DFT results

[MACE-MPA-0 (machine-learned potential)] TaAl3 in I4/mmm, no. 139: formation energy per atom = -0.23 eV/atom
[SevenNet-0 (machine-learned potential)] ScRe6Sn6 in P6/mmm, no. 191: formation energy per atom = 0.20 eV/atom
[revPBE] BaCaTiSnO6 in I-4, no. 82 (remark: doubtful: it includes the strain energy of another functional's geometry): formation energy per atom = -2.50 eV/atom
[optB88-vdW] SnZnS2 in P-6m2, no. 187: formation energy per atom = -0.58 eV/atom
[DFT-PBEsol] Y2Sc2GaN5 in C2/m: formation energy per atom = -1.52 eV/atom
[DFT-r2SCAN] ordered Zr0.5Ti0.5N in Pmmn, no. 59 (remark: doubtful: it includes the strain energy of another functional's geometry): formation energy per atom = -1.84 eV/atom
[DFT-PBE] InGa2P2As in Imm2, no. 44 (remark: doubtful: it includes the strain energy of another functional's geometry): formation energy per atom = -0.30 eV/atom
[DFT (LDA)] ordered InSe0.75S0.25 in P3m1, no. 156 (remark: doubtful: it includes the strain energy of another functional's geometry): formation energy per atom = -0.50 eV/atom
[PET-OMat-S (machine-learned potential)] PtSnTa2Se8 in P3m1, no. 156 (remark: doubtful: it includes the strain energy of another functional's geometry): formation energy per atom = -0.53 eV/atom
[DFT-PBE] marcasite-type FeSe2 (remark: doubtful: it includes the strain energy of another functional's geometry): formation energy per atom = -0.34 eV/atom; vs experiment: formation enthalpy -108.7 kJ/mol (298 K)
[RPBE] CsCl-type RhMg in Pm-3m, no. 221: formation energy per atom = -0.43 eV/atom
[DFT-PBEsol] V2O5 in I4/mmm: formation energy per atom = -2.18 eV/atom; vs experiment: V2O5 (Pmmn): formation enthalpy -1551 kJ/mol (powder, 298 K, standard enthalpy quoted from the CRC Handbook)